In3GaTe2Se2 [P3m1], +2% biaxial strain in the (0001) plane
functional: PET-OMAD-S+D3(BJ) (machine-learned potential)
strain energy Es: 5.349 meV atom⁻¹
mean biaxial stress (tension positive): 1.422 GPa

hexagonal ordered W0.25Mo0.75N [P-6m2, No. 187], uniaxial [1-100] strain of +2%
functional: SevenNet-0 (machine-learned potential)
atomic volume: 10.3 Å3/atom

trigonal Hf2 N3 V1 [P-3m1, No. 164], under biaxial strain of +2.4% in the (11-20) plane, other dimensions fixed
functional: r²SCAN
average nearest-neighbour interatomic distance: 2.186 Å
shortest V nearest-neighbour distance: 2.035 Å
longest center-to-vertex distance in the V coordination polyhedron: 2.420 Å

HfNb2GeO8 [Cm]
functional: GGA-PBE
remark: doubtful
hole eff. mass (directional harmonic avg.): 2.911 m0

trigonal Co1 Fe1 Ni1 [P3m1, No. 156]
functional: GGA-PBE
total magnetic moment per atom: 1.57 μ_B/atom
experiment: Fe0.3333Co0.3333Ni0.3333 (alloy, Fm-3m): saturation moment per atom = 1.7 μB (5 K, SQUID magnetometry)

cubic La1 Na1 O6 Sn2 [Fm-3m, No. 225], under 12 GPa
functional: r²SCAN
B0: 229 GPa

tetragonal La1 Li1 O7 V2 [I-4m2, No. 119], uniaxial [110] strain of +3%
functional: GW (G0W0 from PBE)
calculated electronic band gap: 1.65 eV

tetragonal ordered Cu3Ta0.5Nb0.5Te4 [P-42m, No. 111], biaxially strained by +1.6% in the (110) plane
functional: PET-MAD-S 1.6 (machine-learned potential)
atomic volume: 27.0 Å3/atom